r²SCAN run on Sn4Cu2Pd in C2/m finished: near-Fermi-level density of states (DOS, window half-width ≈ 0.2 eV) = 0.325 states/eV per atom
HSE06 run on Cd2Zn5S4Se3 in R3m finished: calculated smallest direct gap = 1.842 eV
HSE06+D3 run on XeF2 in I4/mmm finished: calculated smallest direct gap = 4.833 eV
rev-vdW-DF2 run on CeOI2 in R3m finished: lowest ω_opt(Γ) (< 0 if imaginary) = 62.40 cm^-1
r²SCAN run on MoLiPO in Pmma finished: longest P bond length in the first coordination shell = 2.568 Å
MS1 run on Sn3IrCe in I4mm (remark: doubtful: it includes the strain energy of another functional's geometry) finished: ΔHf = -0.57 eV/atom
r²SCAN run on Y6ScInN8 in P2/m, -1.6% uniaxial strain along [100] finished: harmonic mean of the directional hole effective masses = 0.521 m_0, E(ε) − E(0) = 3.407 meV atom⁻¹, uniaxial normal stress (compression negative) = -4.713 GPa
HSE06+D3 run on C14H14Cl2HgN2O in P-1 finished: a = 8.138 Å, unit-cell parameter b = 9.256 Å, c-axis length = 10.29 Å, density = 2.168 g/cc, average nearest-neighbor distance = 1.252 Å, shortest N–neighbor distance in the first coordination shell = 1.277 Å [lab value: a = 7.972, b = 9.355, c = 10.602 Å (single crystal, 293 K, single-crystal X-ray diffraction, on the paper's own axes)]
SOGGA run on ZnSrSi2O6 in R-3, on the lattice of SrZnC2O6 finished: effective mass of electrons = 0.41 m_0
PBEsol run on SnNiCu2 in P4/mmm finished: θD^el = 335.5 K
PBEsol run on Fe4UC4 in I4/m (remark: without LO-TO splitting) finished: highest phonon wavenumber at q = 0 (without LO–TO splitting) = 732 cm^-1
HSE06 run on HgZn3Mg6S2Te8 in Cm, +2% biaxial strain in the (100) plane, other dimensions held finished: calculated E_gap = 1.69 eV
r²SCAN run on CsIH6 in R-3m finished: ΔHf = 0.69 eV/atom
PBEsol run on InNa2H5 in P4/mmm finished: harmonic mean of the directional hole effective masses = 0.687 m_0
r²SCAN run on η-UO3, +1.8% shear strain between [100] and [010] finished: lowest ω_opt(Γ) (< 0 if imaginary) = 64.85 cm^-1, direction-averaged optical dielectric constant = 5.787, long-wavelength refractive index n∞ averaged over polarisation directions = 2.406
SevenNet-l3i5 (machine-learned potential) run on B2 RuTi, -0.5% uniaxial strain along [111] finished: E(ε) − E(0) = 0.186 meV atom⁻¹, uniaxial normal stress (compression negative) = -0.811 GPa
r2SCAN+rVV10 run on TiZrO4 in P-42_1m finished: mean atomic volume = 11.6 Å³/atom
PBEsol run on Mo4W4Ta in I4/mmm finished: ΔHf = -0.07 eV/atom
MS1 run on Lu2S3 in R-3m, +2% biaxial strain in the (0001) plane, other dimensions held finished: harmonic mean of the directional hole effective masses = 0.920 m_0
r²SCAN run on Cs2CaMn2Te4 in C2/m, +1.6% biaxial strain in the (010) plane (remark: doubtful) finished: harmonic mean of the directional hole effective masses = 0.617 m_0
LDA run on HfN in P-62m, +3% biaxial strain in the (0001) plane finished: near-Fermi-level density of states (DOS, window half-width ≈ 0.2 eV) = 0.636 states/eV per atom
GLLB-SC run on OCl2 in I41/amd, at 0.5 GPa (remark: doubtful) finished: harmonic mean of the directional hole effective masses = 4.307 m_0
MACE-MPA-0 (machine-learned potential) run on HfFeAl5 in P4/mmm finished: C44 = 110.6 GPa, Poisson's ratio (Voigt–Reuss–Hill average) = 0.235, vL (polycrystal) = 6.834 km/s, transverse elastic wave velocity in the polycrystal = 4.021 km/s, θD^el = 528.5 K
r2SCAN+D3(BJ) run on C8H18N4O6 in P2_1/c finished: mean atomic volume = 8.1 Å³/atom [lab value: volume 8.67 Å³/atom (100 K, diffraction)]